According to rVV10, TiWS3Se in P3m1 (constrained to the NbWS3Se lattice) has a near-Fermi-level density of states (DOS, window half-width ≈ 0.4 eV) of 0.317 states/eV per atom, a Voigt–Reuss–Hill shear modulus of 24.47 GPa, an aggregate Young's modulus Y (VRH) of 62.75 GPa, a c11 of 168.7 GPa, a c12 of 48.84 GPa and a c13 of 11.06 GPa.
According to mBEEF, Ti2Ru8Zn3InGa2 in I4/mmm (remark: doubtful: it includes the strain energy of another functional's geometry) has a ΔHf of -0.3 eV atom⁻¹.
According to r2SCAN meta-GGA, USb2 in Pa-3 has an average volume per atom of 35 Å^3/atom. Experimentally, USb2 (P4/nmm) has a volume of 26.59 Å³/atom (diffraction).
According to optPBE-vdW, CoAlY in Pnma (remark: doubtful: it includes the strain energy of another functional's geometry) has a ΔHf of -0.5 eV atom⁻¹.
According to HSE06 hybrid DFT, Pb2Cd2SSe3 in Cm (at 3 GPa) has an a of 13.55 Å, a cell parameter along the b axis of 4.096 Å, a unit cell dimension c of 7.099 Å, a mass density of 7.778 g/cm³, a mean nearest-neighbor separation of 2.824 Å and a smallest first-neighbour distance of sulfur of 2.745 Å.
At the GGA-PBEsol level, TiTaCo3Ag in R3m (constrained to the TiTaCo3Cu lattice) shows a near-Fermi-level density of states (DOS, window half-width ≈ 0.2 eV) of 1.200 states/eV per atom.
At the MACE-MPA-0 (machine-learned potential) level, Ir8FeCo in Cmmm shows a Voigt–Reuss–Hill shear modulus of 191.2 GPa, an aggregate Young's modulus Y (VRH) of 482.3 GPa, a ν_VRH of 0.261, a longitudinal wave speed cL in a polycrystal of 5.480 km/s, a transverse sound velocity vt of the polycrystalline aggregate of 3.117 km/s and a θD^el of 428.6 K.
According to GAM, MgCd5Se2Te4 in P3m1 has a minimum optical phonon frequency ω_min at the Γ point (imaginary modes negative) of 13.65 cm⁻¹.
At the HSE06 hybrid DFT level, palmierite-type Sr3V2O8 ((0001) biaxial strain, ε = +3%) shows a strain perpendicular to the (0001) plane of -1.818 %.
According to r2SCAN meta-GGA, Ta3Nb2Rh in P4/mmm has a near-Fermi-level density of states (DOS, window half-width ≈ 0.2 eV) of 0.805 states/eV per atom.
At the HSEsol level, Pt2FeCo in Imm2 shows a theoretical E_gap of 0.0 eV.
According to r2SCAN meta-GGA, CrB-type ScSi in Cmcm ((100) biaxial strain, ε = +3%) has a theoretical E_gap of 0.0 eV. When unstrained ScSi (Cmcm) is measured, the band gap is 0 eV (metallic, no gap).
At the r2SCAN meta-GGA level, MgHCl in P63/mmc (+2.25% biaxial strain in the (11-20) plane, other dimensions held) shows an electron effective mass m* of 0.43 m_e.
At the GGA-PBEsol level, YRu in P63/mmc shows a near-Fermi-level density of states (DOS, window half-width ≈ 0.2 eV) of 0.428 states/eV per atom and a mean Fermi speed of 6.461 10⁵ m/s.
According to PET-OMAD-S (machine-learned potential), InGa4AlN6 in P3 has a c44 of 79.19 GPa, a ν_VRH of 0.273, a HV (empirical estimate) of 13.91 GPa, a longitudinal wave speed cL in a polycrystal of 7.073 km/s, a transverse sound velocity vt of the polycrystalline aggregate of 3.950 km/s and a θD^el of 574.6 K.
At the HSEsol level, MgCd3S2TeSe in Pm (constrained to the MgZn3S2TeSe lattice) shows a theoretical E_gap of 1.8 eV.